Computed values

MS-B86bl predicts that rhombohedral ZnMgO₂ (R3m, No. 160) (+3.6% (101̄0) biaxial strain) has an E_strained − E_unstrained of 18.40 meV/atom and an average in-plane stress (σ_xx + σ_yy)/2 (tensile > 0) of 6.263 GPa.

PET-OMAD-S (machine-learned potential) gives B1 magnesium oxide a mean atomic volume of 9.4 Å³/atom. When MgO (Fm-3m) is measured, the volume is 9.35 Å³/atom (300 K, diffraction).

r²SCAN+D3(BJ) gives Nb3SeTe8 (C2/m) a shortest bond length from Te to its first coordination sphere of 2.738 Å and a longest Te–neighbour distance in the first coordination sphere of 2.965 Å.

HSE06 gives TaNi (P4/mmm) a D(E) averaged from about 0.2 eV below to about 0.2 eV above E_F of 0.689 states/eV per atom and an average v_F of 5.723 10⁵ m/s.

rVV10 gives VSi2I6 (C2/m) a bulk elastic modulus of 21 GPa.

PBEsol gives tetragonal Au₂Mg₂Ba (I4/mmm, No. 139) a ρλ perpendicular to the c-axis of 14.54 10⁻¹⁶ Ω m², a ρ_0 × λ (∥ c) of 17.22 10⁻¹⁶ Ω m², a polycrystalline Poisson's ratio ν (Hill average) of 0.349, a speed of sound (longitudinal, polycrystalline) of 3.092 km s⁻¹, a transverse elastic wave velocity in the polycrystal of 1.489 km s⁻¹ and a Debye temperature derived from elastic moduli of 171.6 K.

PBEsol gives CsRb2WO3F3 (R3) an arithmetic mean of the Voigt and Reuss shear moduli of 13.67 GPa, a VRH Young's modulus of 36.14 GPa, a c11 of 52.21 GPa, a c12 of 27.32 GPa, a c13 of 24.52 GPa and a c33 of 47.74 GPa.

PBEsol gives 2H-silicon carbide (strained +2.4% in shear between [112̄0] and [11̄00]) (remark: without LO-TO splitting) an ω_max(Γ) of 829 cm⁻¹. Measurements on unstrained SiC (3-layer polytype, F-43m) find a highest zone-centre phonon of 795 cm⁻¹ (Raman).

r2SCAN gives orthorhombic Al₅P₂As₃ (Imm2, No. 44) (remark: without LO-TO splitting) an ω_max(Γ) of 437 cm⁻¹.

HISS+SOC predicts that rhombohedral ZnCs₄P₂ (R3̄m, No. 166) (+0.8% (0001) biaxial strain) has a calculated energy gap of 1.67 eV.

HSE06 predicts that tetragonal CuNiHfSi₂ (I4̄m2, No. 119) has a c33 of 285.2 GPa, a c44 of 109.1 GPa, a polycrystalline Poisson's ratio ν (Hill average) of 0.276, a speed of sound (longitudinal, polycrystalline) of 5.830 km s⁻¹, a transverse elastic wave velocity in the polycrystal of 3.243 km s⁻¹ and a Debye temperature derived from elastic moduli of 449.1 K.

HSE06 predicts that tetragonal PtIr₂Ti₃ (P4/mmm, No. 123) has a lowest q = 0 optical phonon frequency ν_opt (minus sign if imaginary) of 60.69 cm⁻¹.

PBEsol predicts that Zn5Se4Te (R3m) has a calculated energy gap of 0.43 eV.

PBEsol+D3(BJ) gives trigonal Ga₂InPAs₂ (P3m1, No. 156) (remark: doubtful: it includes the strain energy of another functional's geometry) a formation energy per atom of -0.20 eV/atom.

PET-OMat-S (machine-learned potential) predicts that hexagonal YSH (P6₃/mmc, No. 194) (+2% (112̄0) biaxial strain) has a mean atomic volume of 15.6 Å³/atom.

HSE06 predicts that rhombohedral CuSr₂Si (R3m, No. 160) has a calculated energy gap of 0.00 eV.

PBEsol gives trigonal In₂Se (indium(I) selenide) (P3̄m1, No. 164) (-0.5% (112̄0) biaxial strain) (remark: without LO-TO splitting) an ω_max(Γ) of 133 cm⁻¹.

r2SCAN gives tetragonal Al₃PSb₂ (I4̄m2, No. 119) (pressure: 1.5 GPa) a mean atomic volume of 25.7 Å³/atom.

PET-MAD-S 1.6+D3(BJ) (machine-learned potential) predicts that tetragonal Sr₂H₂BrI (P4mm, No. 99) has a lowest q = 0 optical phonon frequency ν_opt (minus sign if imaginary) of 73.00 cm⁻¹.

PET-MAD-S 1.6+D3(BJ) (machine-learned potential) predicts that monoclinic Ga₃AlSe₄Te₂ (Cm, No. 8) has a lowest q = 0 optical phonon frequency ν_opt (minus sign if imaginary) of 47.70 cm⁻¹.

HSE06 gives trigonal SnAl₂Ru₃ (P3̄m1, No. 164) (cell parameters taken from Fe₃Al₂Sn) a lowest q = 0 optical phonon frequency ν_opt (minus sign if imaginary) of 143.0 cm⁻¹.

GFN1-xTB (tight binding) gives 3R-WS2 (R3m) (+1.2% uniaxial strain along [1-100]) (remark: doubtful: it relaxed to a cell whose proportions differ from the given one's by over 8%) an E_strained − E_unstrained of 1.462 meV/atom and a uniaxial stress (tension positive) of 2.261 GPa.

HSE06 predicts that cubic SnAgLu₂ (Fm3̄m, No. 225) (remark: doubtful: it includes the strain energy of another functional's geometry) has a formation energy per atom of -0.48 eV/atom.

PBEsol predicts that orthorhombic Cd₃Mg₂S₅ (Imm2, No. 44) has a mean atomic volume of 23.8 Å³/atom.